Calculated properties

| Formula | Space group | Case | Functional | Remark | Maximum zone-center phonon frequency (no LO-TO splitting) [cm-1] | measured |
|---|---|---|---|---|---|---|
| Be₂Sn₂P₃As | C2, monoclinic | - | vdW-DF2 | without LO-TO splitting | 502 | - |
| Cs₂Se₅ | C2/m, monoclinic | - | HSE06 | without LO-TO splitting | 285 | - |
| Sn2HgSeTe2 | Imm2 | - | PET-MAD-S 1.6 (machine-learned potential) | without LO-TO splitting | 118 | - |
| C₇H₅IO₂ | P2₁, monoclinic | pressurized to 4.5 GPa | rVV10 | without LO-TO splitting | 3171 | - |
| MnAlSi | Pnma, orthorhombic | - | PBEsol | without LO-TO splitting | 510 | - |
| MgZnO₂ | I4̄2d, tetragonal | (001) biaxial strain, ε∥ = +1.5%, ε⊥ = 0 | PBEsol | without LO-TO splitting | 516 | - |
| GeSn5N8 | F-43m | - | PET-OMAD-S (machine-learned potential) | without LO-TO splitting | 759 | - |
| Fe₂Co₅ | Immm, orthorhombic | - | MACE-MPA-0 (machine-learned potential) | without LO-TO splitting | 218 | - |
| RuPt₄NiGe₄ | Amm2, orthorhombic | - | PET-OMat-S (machine-learned potential) | without LO-TO splitting | 246 | - |
| Mo3B4 | Immm | - | MACE-MPA-0 (machine-learned potential) | without LO-TO splitting | 731 | - |
| Sc₃RhNi₂Ge₃ | Amm2, orthorhombic | - | SevenNet-l3i5 (machine-learned potential) | without LO-TO splitting | 262 | - |
| Cs2NaNbOF5 | I4mm | - | SevenNet-0 (machine-learned potential) | without LO-TO splitting | 885 | - |
| Ag5Au3 | P2/m | - | MACE-MPA-0 (machine-learned potential) | without LO-TO splitting | 141 | - |
| Na2ScFeO4 | P2/m | - | MACE-MPA-0 (machine-learned potential) | without LO-TO splitting | 534 | - |
| TiCo4Ni | F-43m | - | PBEsol | without LO-TO splitting | 420 | - |
| La3Ir7Pd2 | R-3m | - | PET-OMat-S (machine-learned potential) | without LO-TO splitting | 218 | - |
| Mg₂NiO₄ | Cmmm, orthorhombic | - | MACE-MPA-0 (machine-learned potential) | without LO-TO splitting | 460 | - |
| BaSrRh2O6 | P3m1 | - | SevenNet-l3i5 (machine-learned potential) | without LO-TO splitting | 584 | - |
| BaAlGeH | P3m1, trigonal | uniaxially strained by +1.5% along [0001] | PBEsol | without LO-TO splitting | 1241 | unstrained BaAlGeH (P3m1): highest zone-centre phonon 1250 cm⁻¹ (powder, infrared and inelastic neutron scattering) |
| SrPb₂Te₃ | P3̄m1, trigonal | - | rVV10+SOC | without LO-TO splitting | 130 | - |
| TaMo | Pm-3m | - | HSE06 | without LO-TO splitting | 229 | - |
| KCdCO3H | P-6m2 | - | SevenNet-l3i5+D3(BJ) (machine-learned potential) | without LO-TO splitting | 1429 | - |
| C6H22Br4N2Sn | P-1 | at 3 GPa | r2SCAN+D3(BJ) | without LO-TO splitting | 3225 | - |
| Ti₅WCo₄ | P4/mmm, tetragonal | - | PET-OMat-S (machine-learned potential) | without LO-TO splitting | 314 | - |
| NaLiRaSnS₄ | I4̄, tetragonal | - | PET-MAD-S 1.6 (machine-learned potential) | without LO-TO splitting | 334 | - |
| K₂PdF₃Cl | Amm2, orthorhombic | - | PBEsol | without LO-TO splitting | 511 | - |
| LaCoIr | Imma | at 5 GPa | r2SCAN | without LO-TO splitting | 224 | - |
| RuNi₃Al₄ | P4/mmm, tetragonal | - | PBEsol | without LO-TO splitting | 423 | - |
| Zr₂Ir₂InAl | P6̄m2, hexagonal | - | PET-OMAD-S (machine-learned potential) | without LO-TO splitting | 307 | - |
| Pd₆Co | C2/m, monoclinic | - | MACE-MPA-0 (machine-learned potential) | without LO-TO splitting | 196 | - |
| La₂SnBr₂ | R3̄m, rhombohedral | - | PET-OMat-S+D3(BJ) (machine-learned potential) | without LO-TO splitting | 157 | - |
| Y5SiS4 | I4/m | - | PBEsol | without LO-TO splitting | 345 | - |